First-principles data

* Ag2InGaSe4 (I-4): r2SCAN meta-GGA calculated smallest direct gap 0.62 eV; vs experimental value: AgGa0.5In0.5Se2 (alloy, I-42d): band gap = 1.4 eV (optical transmission edge)
* triclinic MoLuO4Cl (#2): HSE06 hybrid DFT calculated smallest direct gap 4.56 eV, calculated density 5.19 g cm⁻³, signed distance to the hull of all other phases (positive above) 18 meV/atom
* triclinic Zr8Mo4SbO48P7 (#1): HSE06 hybrid DFT calculated smallest direct gap 4.83 eV, bandgap calculated with spin–orbit coupling (SOC) 4.81 eV, calculated density 3.36 g cm⁻³, signed distance to the hull of all other phases (positive above) 13 meV/atom
* monoclinic ordered Zr0.5Ti0.5S3 (#6): HSE06 hybrid DFT calculated smallest direct gap 1.50 eV, bandgap calculated with spin–orbit coupling (SOC) 1.47 eV
* monoclinic Sc3YO6 (#11): HSE06 hybrid DFT calculated smallest direct gap 4.26 eV, bandgap calculated with spin–orbit coupling (SOC) 4.26 eV
* monoclinic Ga3Ba3N5 (#15): HSE06 hybrid DFT calculated smallest direct gap 2.59 eV
* monoclinic MoVLiO6 (#8): HSE06 hybrid DFT calculated smallest direct gap 4.42 eV, calculated density 3.90 g cm⁻³, signed distance to the hull of all other phases (positive above) 32 meV/atom
* tetragonal ordered InAs0.25P0.75 (#121): HSE06 hybrid DFT calculated smallest direct gap 1.10 eV, bandgap calculated with spin–orbit coupling (SOC) 1.04 eV, calculated density 4.94 g cm⁻³, signed distance to the hull of all other phases (positive above) 4 meV/atom
* orthorhombic ZnSiAsP (#24): HSE06 hybrid DFT calculated smallest direct gap 1.84 eV
* triclinic W8MgBa7N24 (#1): HSE06 hybrid DFT calculated smallest direct gap 2.30 eV, bandgap calculated with spin–orbit coupling (SOC) 2.19 eV, calculated density 6.97 g cm⁻³, signed distance to the hull of all other phases (positive above) 127 meV/atom
* Ag2AlBSe4 (I-4): HSE06 hybrid DFT calculated smallest direct gap 2.45 eV
* trigonal IrLa3Si6O18 (#143): HSE06 hybrid DFT calculated smallest direct gap 4.03 eV
* Sr4CoNbO8 (Cmmm): HSE06 hybrid DFT calculated smallest direct gap 3.74 eV
* monoclinic Tl2B2Se7 (#15): HSE06 hybrid DFT calculated smallest direct gap 2.21 eV, bandgap calculated with spin–orbit coupling (SOC) 2.06 eV
* alpha-tetraarsenic tetrasulfide: HSE06 hybrid DFT calculated smallest direct gap 2.48 eV
* Sr3Ga2P4 (C2/c): HSE06 hybrid DFT calculated smallest direct gap 1.88 eV, bandgap calculated with spin–orbit coupling (SOC) 1.77 eV, calculated density 3.89 g cm⁻³, signed distance to the hull of all other phases (positive above) -15 meV/atom; vs experimental value: density = 3.931 g/cm³ (monoclinic, single crystal, 200 K, X-ray density)
* orthorhombic ordered Mg0.4Cd0.2Zn0.4Se (#44): HSE06 hybrid DFT calculated smallest direct gap 2.46 eV
* rhombohedral Tl3SbS3 (#160): HSE06 hybrid DFT calculated smallest direct gap 1.94 eV, bandgap calculated with spin–orbit coupling (SOC) 1.59 eV; vs experimental value: band gap = 1.48 eV (direct)
* triclinic SnHgAg2Te2S2 (#1), spin-unpolarized: r2SCAN+rVV10 calculated smallest direct gap 0.54 eV
* rhombohedral Ti2MnZnO6 (#146): HSE06 hybrid DFT calculated smallest direct gap 3.58 eV, calculated density 4.90 g cm⁻³, signed distance to the hull of all other phases (positive above) 16 meV/atom
* hexagonal Nb2SrBa3O9 (#176): HSE06 hybrid DFT calculated smallest direct gap 5.34 eV, bandgap calculated with spin–orbit coupling (SOC) 5.31 eV, calculated density 5.57 g cm⁻³, signed distance to the hull of all other phases (positive above) -24 meV/atom
* orthorhombic VTaO5 (#62): HSE06 hybrid DFT calculated smallest direct gap 3.57 eV
* tetragonal SnCa7Sb2O2 (#107), spin-unpolarized: r2SCAN meta-GGA calculated smallest direct gap 0.11 eV
* ordered inverse spinel magnesium indium oxide (#91): HSE06 hybrid DFT calculated smallest direct gap 3.11 eV, bandgap calculated with spin–orbit coupling (SOC) 3.09 eV